{"compound": "alpha-GeTe", "space_group": "R3m", "system": "-1.6% biaxial strain in the (0001) plane", "method": "MACE-MPA-0 (machine-learned potential)", "remark": "without LO-TO splitting", "ω_max(Γ) [cm^-1]": 150, "expt.": "unstrained GeTe (rhombohedral ferroelectric, R3m): highest zone-centre phonon 127 cm⁻¹ (Raman scattering)"}
{"compound": "PtSeTe", "space_group": "P3m1", "system": "at 1.5 GPa", "method": "r2SCAN+rVV10", "remark": "without LO-TO splitting", "ω_max(Γ) [cm^-1]": 195}
{"compound": "BeY3PS4", "space_group": "P-43m", "method": "PBE", "remark": "without LO-TO splitting", "ω_max(Γ) [cm^-1]": 586}
{"compound": "4H-GeC", "space_group": "P63mc", "system": "+2% biaxial strain in the (0001) plane", "method": "MACE-MPA-0 (machine-learned potential)", "remark": "without LO-TO splitting", "ω_max(Γ) [cm^-1]": 673}
{"compound": "hexagonal ordered W0.75Mo0.25S2", "space_group": "P-6m2, #187", "method": "GFN1-xTB (tight binding)", "remark": "without LO-TO splitting", "ω_max(Γ) [cm^-1]": 450}
{"compound": "InAlAsSb", "space_group": "R3m", "system": "-3.6% biaxial strain in the (0001) plane, other dimensions held", "method": "PBE", "remark": "without LO-TO splitting", "ω_max(Γ) [cm^-1]": 358}
{"compound": "zinc-blende GaP", "method": "r2SCAN", "remark": "without LO-TO splitting", "ω_max(Γ) [cm^-1]": 368, "expt.": "highest zone-centre phonon 366 cm⁻¹ (300 K, infrared reflectivity)"}
{"compound": "rutile TiO2", "space_group": "P42/mnm, #136", "system": "biaxially strained by +0.75% in the (001) plane", "method": "PBE", "remark": "without LO-TO splitting", "ω_max(Γ) [cm^-1]": 756, "expt.": "unstrained TiO2 (rutile, P42/mnm): highest zone-centre phonon 826 cm⁻¹ (Raman-active B2g mode)"}
{"compound": "HfSSe", "space_group": "P-3m1", "method": "optB88-vdW", "remark": "without LO-TO splitting", "ω_max(Γ) [cm^-1]": 310}
{"compound": "orthorhombic Hf2Zr3Ti3Si8", "space_group": "Pmm2, #25", "method": "PET-MAD-S 1.6 (machine-learned potential)", "remark": "without LO-TO splitting", "ω_max(Γ) [cm^-1]": 380}
{"compound": "wurtzite HgTe", "system": "biaxially strained by +1.5% in the (11-20) plane", "method": "PET-MAD-S 1.6+D3(BJ) (machine-learned potential)", "remark": "without LO-TO splitting", "ω_max(Γ) [cm^-1]": 139, "expt.": "HgTe (zinc blende, F-43m): highest zone-centre phonon 116 cm⁻¹ (film, 1.5 K, resonant Raman scattering)"}
{"compound": "Al2PAs", "space_group": "R3m", "system": "-2.4% biaxial strain in the (0001) plane", "method": "GFN1-xTB (tight binding)", "remark": "without LO-TO splitting", "ω_max(Γ) [cm^-1]": 416}